{"compound": "Ta2NbSe2", "space_group": "I4/mmm, #139", "method": "vdW-DF3-opt2", "magnetic moment [μB/atom]": 0.0}
{"compound": "CoGe", "space_group": "Pnma, #62", "method": "r2SCAN", "crystal density [g cm⁻³]": 8.37, "energy of cohesion [eV per atom]": 4.41, "experiment": "CoGe (Ni3Sn4 type, C2/m): density 8.24 g/cm³ (pycnometric)"}
{"compound": "Cu3AlS4", "space_group": "P-43m, #215", "method": "linear response in PBEsol", "λep": 0.33}
{"compound": "zinc-blende CdSe", "space_group": "F-43m, #216", "method": "PBEsol, at 300 K with vibrations", "PBEsol volume at 300 K including vibrational effects [Å³/atom]": 28.25, "experiment": "CdSe (P63mc): volume 28.05 Å³/atom (diffraction)"}
{"compound": "K2PtAs2", "space_group": "Cmmm, #65", "method": "r2SCAN+rVV10", "formation enthalpy [eV per atom]": -0.5}
{"compound": "KHgSnF6", "space_group": "P1, #1", "method": "HSE06", "computed Eg (direct) [eV]": 4.89, "computed band gap in the presence of spin-orbit coupling [eV]": 4.59}
{"compound": "sulvanite-type Cu3TaS4", "method": "r2SCAN", "mean atomic volume [Å³/atom]": 21}
{"compound": "1T-NbS2", "space_group": "P-3m1, #164", "method": "optB86b-vdW", "formation enthalpy [eV per atom]": -1.1, "experiment": "NbS2 (phase not stated): formation enthalpy -356 kJ/mol (298.15 K)"}
{"compound": "NaHg2InO4", "space_group": "C2/m, #12", "method": "r2SCAN+rVV10 with independent particles and HSE06's gap", "high-frequency dielectric constant ε∞ in the independent-particle approximation": 4.50, "νd": 19.2, "polarization-dependent absorption edge shift [eV]": 0.66, "theoretical maximum solar cell efficiency for a film 500 nm thick [%]": 2.4, "α(589 nm) [per μm]": 0.00}
{"compound": "RbPo2", "space_group": "I4/mmm, #139", "method": "r2SCAN+rVV10", "formation enthalpy [eV per atom]": -0.6}
{"compound": "HgV2O6", "space_group": "P-1", "method": "r2SCAN+rVV10", "mean atomic volume [Å³/atom]": 13, "experiment": "HgV2O6 (Pbca): volume 11.69 Å³/atom (293 K, diffraction)"}
{"compound": "W3Re2B4C3", "space_group": "P3m1", "method": "r2SCAN", "crystal density [g cm⁻³]": 14.23, "energy relative to the most stable decomposition products [meV atom⁻¹]": 44, "energy of cohesion [eV per atom]": 7.49, "electronic density of states at the Fermi level N(EF) [per eV per atom]": 0.22}